First-principles data

AlBCo (#189) by PET-MAD, harmonic, on a structure that the potential relaxed and DFT didn't -> lowest zone-center optical phonon frequency (MLIP, imaginary shown as negative) 225 cm⁻¹, highest Γ-point phonon frequency without LO-TO splitting (machine-learning potential) 592 cm⁻¹, phonon ω_min over cell-doubling q (ML potential, < 0 if imaginary) 123 cm⁻¹, most negative phonon frequency (MLIP, 0 if no imaginary modes) 0 cm⁻¹, highest phonon frequency from a machine-learned interatomic potential 643 cm⁻¹, MLIP-predicted mean phonon wavenumber 368 cm⁻¹
SnIrTeSe6 (P-31c) by PET-MAD, harmonic, on a structure that the potential relaxed and DFT didn't -> lowest zone-center optical phonon frequency (MLIP, imaginary shown as negative) 22 cm⁻¹, highest Γ-point phonon frequency without LO-TO splitting (machine-learning potential) 210 cm⁻¹, phonon ω_min over cell-doubling q (ML potential, < 0 if imaginary) 16 cm⁻¹, most negative phonon frequency (MLIP, 0 if no imaginary modes) 0 cm⁻¹, highest phonon frequency from a machine-learned interatomic potential 210 cm⁻¹, MLIP-predicted mean phonon wavenumber 132 cm⁻¹
AuO6SbZn2 (#10) by PET-MAD, harmonic, on a structure that the potential relaxed and DFT didn't -> lowest zone-center optical phonon frequency (MLIP, imaginary shown as negative) 65 cm⁻¹, highest Γ-point phonon frequency without LO-TO splitting (machine-learning potential) 694 cm⁻¹, phonon ω_min over cell-doubling q (ML potential, < 0 if imaginary) 17 cm⁻¹, most negative phonon frequency (MLIP, 0 if no imaginary modes) 0 cm⁻¹, highest phonon frequency from a machine-learned interatomic potential 707 cm⁻¹, MLIP-predicted mean phonon wavenumber 351 cm⁻¹
Sc3Se5 (#2) by PET-MAD, harmonic, on a structure that the potential relaxed and DFT didn't -> lowest zone-center optical phonon frequency (MLIP, imaginary shown as negative) 22 cm⁻¹, highest Γ-point phonon frequency without LO-TO splitting (machine-learning potential) 302 cm⁻¹, phonon ω_min over cell-doubling q (ML potential, < 0 if imaginary) 11 cm⁻¹, most negative phonon frequency (MLIP, 0 if no imaginary modes) 0 cm⁻¹, highest phonon frequency from a machine-learned interatomic potential 313 cm⁻¹, MLIP-predicted mean phonon wavenumber 157 cm⁻¹
S5SnVY (#11) by PET-OMat, harmonic, on a structure that the potential relaxed and DFT didn't -> lowest zone-center optical phonon frequency (MLIP, imaginary shown as negative) -52 cm⁻¹, highest Γ-point phonon frequency without LO-TO splitting (machine-learning potential) 369 cm⁻¹, phonon ω_min over cell-doubling q (ML potential, < 0 if imaginary) -54 cm⁻¹, most negative phonon frequency (MLIP, 0 if no imaginary modes) -54 cm⁻¹, highest phonon frequency from a machine-learned interatomic potential 369 cm⁻¹
Cu2TaO3 (P2) by PET-MAD, harmonic, on a structure that the potential relaxed and DFT didn't -> lowest zone-center optical phonon frequency (MLIP, imaginary shown as negative) -28 cm⁻¹, highest Γ-point phonon frequency without LO-TO splitting (machine-learning potential) 960 cm⁻¹, phonon ω_min over cell-doubling q (ML potential, < 0 if imaginary) -28 cm⁻¹, most negative phonon frequency (MLIP, 0 if no imaginary modes) -28 cm⁻¹, highest phonon frequency from a machine-learned interatomic potential 978 cm⁻¹
CrIrSi2 (P21/c) by PET-OMat, harmonic, on a structure that the potential relaxed and DFT didn't -> lowest zone-center optical phonon frequency (MLIP, imaginary shown as negative) 100 cm⁻¹, highest Γ-point phonon frequency without LO-TO splitting (machine-learning potential) 444 cm⁻¹, phonon ω_min over cell-doubling q (ML potential, < 0 if imaginary) 78 cm⁻¹, most negative phonon frequency (MLIP, 0 if no imaginary modes) 0 cm⁻¹, highest phonon frequency from a machine-learned interatomic potential 444 cm⁻¹, MLIP-predicted mean phonon wavenumber 251 cm⁻¹
La2CoTiS5 (Cmc21) by PET-OMat, harmonic, on a structure that the potential relaxed and DFT didn't -> lowest zone-center optical phonon frequency (MLIP, imaginary shown as negative) 48 cm⁻¹, highest Γ-point phonon frequency without LO-TO splitting (machine-learning potential) 349 cm⁻¹, phonon ω_min over cell-doubling q (ML potential, < 0 if imaginary) 32 cm⁻¹, most negative phonon frequency (MLIP, 0 if no imaginary modes) 0 cm⁻¹, highest phonon frequency from a machine-learned interatomic potential 356 cm⁻¹, MLIP-predicted mean phonon wavenumber 195 cm⁻¹
Zr3BN5 (Pnma) by PET-MAD, harmonic, on a structure that the potential relaxed and DFT didn't -> lowest zone-center optical phonon frequency (MLIP, imaginary shown as negative) 42 cm⁻¹, highest Γ-point phonon frequency without LO-TO splitting (machine-learning potential) 1259 cm⁻¹, phonon ω_min over cell-doubling q (ML potential, < 0 if imaginary) 36 cm⁻¹, most negative phonon frequency (MLIP, 0 if no imaginary modes) 0 cm⁻¹, highest phonon frequency from a machine-learned interatomic potential 1259 cm⁻¹, MLIP-predicted mean phonon wavenumber 444 cm⁻¹
Au2HfO5 (#14) by PET-MAD, harmonic, on a structure that the potential relaxed and DFT didn't -> lowest zone-center optical phonon frequency (MLIP, imaginary shown as negative) 17 cm⁻¹, highest Γ-point phonon frequency without LO-TO splitting (machine-learning potential) 715 cm⁻¹, phonon ω_min over cell-doubling q (ML potential, < 0 if imaginary) 9 cm⁻¹, most negative phonon frequency (MLIP, 0 if no imaginary modes) 0 cm⁻¹, highest phonon frequency from a machine-learned interatomic potential 749 cm⁻¹, MLIP-predicted mean phonon wavenumber 355 cm⁻¹
PdS6TaY2 (#14) by PET-MAD, harmonic, on a structure that the potential relaxed and DFT didn't -> lowest zone-center optical phonon frequency (MLIP, imaginary shown as negative) 40 cm⁻¹, highest Γ-point phonon frequency without LO-TO splitting (machine-learning potential) 384 cm⁻¹, phonon ω_min over cell-doubling q (ML potential, < 0 if imaginary) 33 cm⁻¹, most negative phonon frequency (MLIP, 0 if no imaginary modes) 0 cm⁻¹, highest phonon frequency from a machine-learned interatomic potential 384 cm⁻¹, MLIP-predicted mean phonon wavenumber 189 cm⁻¹
Mg2TaO4 (Pnnm) by PET-MAD, harmonic, on a structure that the potential relaxed and DFT didn't -> lowest zone-center optical phonon frequency (MLIP, imaginary shown as negative) 93 cm⁻¹, highest Γ-point phonon frequency without LO-TO splitting (machine-learning potential) 793 cm⁻¹, phonon ω_min over cell-doubling q (ML potential, < 0 if imaginary) 63 cm⁻¹, most negative phonon frequency (MLIP, 0 if no imaginary modes) 0 cm⁻¹, highest phonon frequency from a machine-learned interatomic potential 793 cm⁻¹, MLIP-predicted mean phonon wavenumber 375 cm⁻¹
BiO5Sc2 (#14) by PET-MAD, harmonic, on a structure that the potential relaxed and DFT didn't -> lowest zone-center optical phonon frequency (MLIP, imaginary shown as negative) 32 cm⁻¹, highest Γ-point phonon frequency without LO-TO splitting (machine-learning potential) 678 cm⁻¹, phonon ω_min over cell-doubling q (ML potential, < 0 if imaginary) 18 cm⁻¹, most negative phonon frequency (MLIP, 0 if no imaginary modes) 0 cm⁻¹, highest phonon frequency from a machine-learned interatomic potential 706 cm⁻¹, MLIP-predicted mean phonon wavenumber 333 cm⁻¹
MoN4TiZn2 (#160) by PET-MAD, harmonic, on a structure that the potential relaxed and DFT didn't -> lowest zone-center optical phonon frequency (MLIP, imaginary shown as negative) 52 cm⁻¹, highest Γ-point phonon frequency without LO-TO splitting (machine-learning potential) 809 cm⁻¹, phonon ω_min over cell-doubling q (ML potential, < 0 if imaginary) 33 cm⁻¹, most negative phonon frequency (MLIP, 0 if no imaginary modes) 0 cm⁻¹, highest phonon frequency from a machine-learned interatomic potential 811 cm⁻¹, MLIP-predicted mean phonon wavenumber 381 cm⁻¹
N3NiTi2V2 (#63) by PET-OMat, harmonic, on a structure that the potential relaxed and DFT didn't -> lowest zone-center optical phonon frequency (MLIP, imaginary shown as negative) 89 cm⁻¹, highest Γ-point phonon frequency without LO-TO splitting (machine-learning potential) 609 cm⁻¹, phonon ω_min over cell-doubling q (ML potential, < 0 if imaginary) 21 cm⁻¹, most negative phonon frequency (MLIP, 0 if no imaginary modes) 0 cm⁻¹, highest phonon frequency from a machine-learned interatomic potential 647 cm⁻¹, MLIP-predicted mean phonon wavenumber 350 cm⁻¹
CuGa3O5 (#11) by PET-MAD, harmonic, on a structure that the potential relaxed and DFT didn't -> lowest zone-center optical phonon frequency (MLIP, imaginary shown as negative) 27 cm⁻¹, highest Γ-point phonon frequency without LO-TO splitting (machine-learning potential) 773 cm⁻¹, phonon ω_min over cell-doubling q (ML potential, < 0 if imaginary) 13 cm⁻¹, most negative phonon frequency (MLIP, 0 if no imaginary modes) 0 cm⁻¹, highest phonon frequency from a machine-learned interatomic potential 795 cm⁻¹, MLIP-predicted mean phonon wavenumber 369 cm⁻¹
BiIn3Te6 (#11) by PET-MAD, harmonic, on a structure that the potential relaxed and DFT didn't -> lowest zone-center optical phonon frequency (MLIP, imaginary shown as negative) 3 cm⁻¹, highest Γ-point phonon frequency without LO-TO splitting (machine-learning potential) 208 cm⁻¹, phonon ω_min over cell-doubling q (ML potential, < 0 if imaginary) 1 cm⁻¹, most negative phonon frequency (MLIP, 0 if no imaginary modes) 0 cm⁻¹, highest phonon frequency from a machine-learned interatomic potential 208 cm⁻¹, MLIP-predicted mean phonon wavenumber 94 cm⁻¹
Ag3LaSb2 (#129) by PET-MAD, harmonic, on a structure that the potential relaxed and DFT didn't -> lowest zone-center optical phonon frequency (MLIP, imaginary shown as negative) 7 cm⁻¹, highest Γ-point phonon frequency without LO-TO splitting (machine-learning potential) 153 cm⁻¹, phonon ω_min over cell-doubling q (ML potential, < 0 if imaginary) 3 cm⁻¹, most negative phonon frequency (MLIP, 0 if no imaginary modes) 0 cm⁻¹, highest phonon frequency from a machine-learned interatomic potential 157 cm⁻¹, MLIP-predicted mean phonon wavenumber 95 cm⁻¹
TeO2 (P21/c) by a learned potential, harmonic, on a structure that the potential relaxed and DFT didn't -> lowest zone-center optical phonon frequency (MLIP, imaginary shown as negative) 58 cm⁻¹, highest Γ-point phonon frequency without LO-TO splitting (machine-learning potential) 755 cm⁻¹, phonon ω_min over cell-doubling q (ML potential, < 0 if imaginary) 25 cm⁻¹, highest phonon frequency from a machine-learned interatomic potential 827 cm⁻¹, MLIP-predicted mean phonon wavenumber 340 cm⁻¹, MLIP ratio of the top to the bottom of the first phonon gap (1 if gapless) 1.15; vs experiment: TeO2 (P43212): highest zone-centre phonon 786 cm⁻¹ (single crystal, 85 K, Raman scattering)
B3In2 (#12) by PET-MAD, harmonic, on a structure that the potential relaxed and DFT didn't -> lowest zone-center optical phonon frequency (MLIP, imaginary shown as negative) -3 cm⁻¹, highest Γ-point phonon frequency without LO-TO splitting (machine-learning potential) 985 cm⁻¹, phonon ω_min over cell-doubling q (ML potential, < 0 if imaginary) -3 cm⁻¹, highest phonon frequency from a machine-learned interatomic potential 997 cm⁻¹
cubic silicon diphosphate (#205) by a learned potential, harmonic, on a structure that the potential relaxed and DFT didn't -> lowest zone-center optical phonon frequency (MLIP, imaginary shown as negative) 96 cm⁻¹, highest Γ-point phonon frequency without LO-TO splitting (machine-learning potential) 1391 cm⁻¹, phonon ω_min over cell-doubling q (ML potential, < 0 if imaginary) -87 cm⁻¹, most negative phonon frequency (MLIP, 0 if no imaginary modes) -87 cm⁻¹, highest phonon frequency from a machine-learned interatomic potential 1394 cm⁻¹; vs experiment: highest zone-centre phonon 1234 cm⁻¹ (cubic, polycrystal, Ag mode, Raman spectroscopy)
CaNiAu5As3 (Pm) by PET-MAD, harmonic, on a structure that the potential relaxed and DFT didn't -> lowest zone-center optical phonon frequency (MLIP, imaginary shown as negative) -1 cm⁻¹, highest Γ-point phonon frequency without LO-TO splitting (machine-learning potential) 286 cm⁻¹, phonon ω_min over cell-doubling q (ML potential, < 0 if imaginary) -2 cm⁻¹, highest phonon frequency from a machine-learned interatomic potential 286 cm⁻¹
AsCrFMn (#59) by PET-OMat, harmonic, on a structure that the potential relaxed and DFT didn't -> lowest zone-center optical phonon frequency (MLIP, imaginary shown as negative) 51 cm⁻¹, highest Γ-point phonon frequency without LO-TO splitting (machine-learning potential) 369 cm⁻¹, phonon ω_min over cell-doubling q (ML potential, < 0 if imaginary) 28 cm⁻¹, most negative phonon frequency (MLIP, 0 if no imaginary modes) 0 cm⁻¹, highest phonon frequency from a machine-learned interatomic potential 369 cm⁻¹, MLIP-predicted mean phonon wavenumber 164 cm⁻¹
Mo3N4P (#62) by PET-MAD, harmonic, on a structure that the potential relaxed and DFT didn't -> lowest zone-center optical phonon frequency (MLIP, imaginary shown as negative) 47 cm⁻¹, highest Γ-point phonon frequency without LO-TO splitting (machine-learning potential) 870 cm⁻¹, phonon ω_min over cell-doubling q (ML potential, < 0 if imaginary) 27 cm⁻¹, most negative phonon frequency (MLIP, 0 if no imaginary modes) 0 cm⁻¹, highest phonon frequency from a machine-learned interatomic potential 870 cm⁻¹, MLIP-predicted mean phonon wavenumber 408 cm⁻¹